Crystal  Space group  System  observed  Theory  Remark  Result
Sr<sub>5</sub>B<sub>4</sub>SeO<sub>14</sub>  P4/mnc  -  -  HSE  -  calculated minimum direct band gap 4.31 eV
La<sub>2</sub>Rh<sub>2</sub>Au  Cmmm  -  -  r²SCAN  -  B<sub>0</sub> 79 GPa
CsBeAsO<sub>4</sub>  Pna2<sub>1</sub>  -  -  HSE  -  calculated minimum direct band gap 6.16 eV
HfSiS  P4/nmm  -  -  derived from ABINIT (r2SCAN) and from the RPA on formation and cohesion (on r2SCAN's orbitals)  -  formation energy difference (RPA − DFT) 0.068 eV/atom
ZnInPSe  R3m  -  -  GW (G₀W₀@HSE06)  -  calculated bandgap energy 2.07 eV
Fe<sub>2</sub>GaAl  Pmmm  -  -  r²SCAN  -  formation energy -0.13 eV/atom
Dion–Jacobson perovskite RbSr<sub>2</sub>Nb<sub>3</sub>O<sub>10</sub>  -  -  -  HSE  -  net magnetic moment μ 0.00 μ_B/atom
Er<sub>2</sub>Fe<sub>3</sub>Ga  R-3m  -  -  r²SCAN  4f moments left out  largest local moment 2.53 μB; saturation magnetisation μ_0M_s 0.00 T; magnitude of the spin polarisation of the Fermi-level density of states 0.00 %; energetic preference for ferromagnetism over the lowest-lying alternative ordering -80 meV per magnetic atom
FeCo<sub>3</sub>B<sub>4</sub>  Pm  -  -  r²SCAN  the magnetic order is undecided  largest local moment 1.67 μB; saturation magnetisation μ_0M_s 0.20 T; magnitude of the spin polarisation of the Fermi-level density of states 52 %; energetic preference for ferromagnetism over the lowest-lying alternative ordering 1 meV per magnetic atom
In2VTe4  P-3m1  -  -  the RPA on the spins' coupling (on r2SCAN+U's orbitals)  too small to rank the orders  RPA ferromagnetic stabilization energy 0.0 meV per magnetic atom
TaCoB<sub>2</sub>  Pnma  -  -  r²SCAN  -  B<sub>0</sub> 314 GPa
Fe5CoGa2  P-4m2  -  -  revTPSS  the magnetic order is undecided  largest local moment 2.48 μB; saturation magnetisation μ_0M_s 1.48 T; magnitude of the spin polarisation of the Fermi-level density of states 23 %
Ta<sub>2</sub>TeSe<sub>2</sub>  P2<sub>1</sub>/m  -  -  r²SCAN  -  calculated bandgap energy 0.00 eV
Sr<sub>4</sub>PI<sub>5</sub>  C2/m  -  -  r²SCAN  -  net magnetic moment μ 0.00 μ_B/atom
Rh5AgZn6  Immm  -  -  r²SCAN  -  mass per unit volume 10.35 g/cm^3; formation energy with respect to competing phases -4 meV atom⁻¹; cohesion energy 3.66 eV/atom; total density of states (TDOS) at E<sub>F</sub> 0.38 per eV per atom
LuSnSbO<sub>6</sub>  P312  -  -  r²SCAN  -  mass per unit volume 7.42 g/cm^3; formation energy with respect to competing phases 31 meV atom⁻¹; cohesion energy 5.35 eV/atom
half-Heusler LiAlSi  -  (110) surface plane  -  r²SCAN  -  surface energy σ 0.93 J m⁻²
Ag<sub>2</sub>Al<sub>2</sub>Te<sub>3</sub>S  C2  -  -  r2SCAN+rVV10  -  mass per unit volume 5.14 g/cm^3; formation energy with respect to competing phases 37 meV atom⁻¹; cohesion energy 3.55 eV/atom
HfV2H4  I41/a  -  -  r²SCAN  -  net magnetic moment μ 0.00 μ_B/atom
Fe<sub>3</sub>Pt<sub>4</sub>Ag  P4/mmm  -  -  r²SCAN  -  B<sub>0</sub> 199 GPa
CaCu<sub>3</sub>Ge<sub>4</sub>O<sub>12</sub>  Im-3  -  -  r2SCAN+U  -  shear modulus μ 140 GPa; elastic modulus (E) 351 GPa
MoRu<sub>2</sub>  C2/m  -  -  the RPA on the bulk modulus (on r2SCAN's orbitals)  -  bulk modulus in the random-phase approximation 302 GPa
Ca<sub>8</sub>Zn<sub>3</sub>CoSi<sub>8</sub>O<sub>28</sub>  P-4  -  -  r2SCAN+U  -  cell volume per atom 12.7 A^3/atom
PrOs<sub>2</sub>  Fd-3m  -  -  r²SCAN  -  mass per unit volume 15.21 g/cm^3; formation energy with respect to competing phases 39 meV atom⁻¹; total density of states (TDOS) at E<sub>F</sub> 1.14 per eV per atom
MgSn<sub>2</sub>O<sub>5</sub>  Cmcm  -  -  the RPA on formation and cohesion (on r2SCAN's orbitals)  -  RPA cohesive energy 4.70 eV/atom
NaLa(CO<sub>3</sub>)<sub>2</sub>  Pmc2<sub>1</sub>  -  -  HSE  -  calculated minimum direct band gap 5.74 eV
AgGaTe<sub>2</sub>  I-42d  -  -  r2SCAN+rVV10  -  shear modulus μ 17.5 GPa; elastic modulus (E) 46.9 GPa
LaCo<sub>2</sub>Ge<sub>2</sub>  I4/mmm  -  -  r²SCAN  not an altermagnet  degree of spin polarisation of a current flowing in the best direction 0.00 %; largest altermagnetic band splitting 0.00 eV; avg. altermagnetic splitting ΔE<sub>avg</sub> 0.000 eV
RbNa2AuO2  Pnnm  -  volume 18.90 Å³/atom (diffraction)  the RPA on the volume (on PBEsol's orbitals)  -  V<sub>0</sub> (RPA) 18.95 A^3/atom
BaGe<sub>2</sub>O<sub>5</sub>  Cmce  -  -  r²SCAN  -  net magnetic moment μ 0.00 μ_B/atom
BaV<sub>3</sub>O<sub>8</sub>  Cm  -  -  r²SCAN  -  mass per unit volume 4.50 g/cm^3; formation energy with respect to competing phases 160 meV atom⁻¹; cohesion energy 5.88 eV/atom
CaLa2Ag4Zn2Al5  Immm  -  -  r²SCAN  -  mass per unit volume 5.82 g/cm^3; cohesion energy 3.37 eV/atom; total density of states (TDOS) at E<sub>F</sub> 0.332 per eV per atom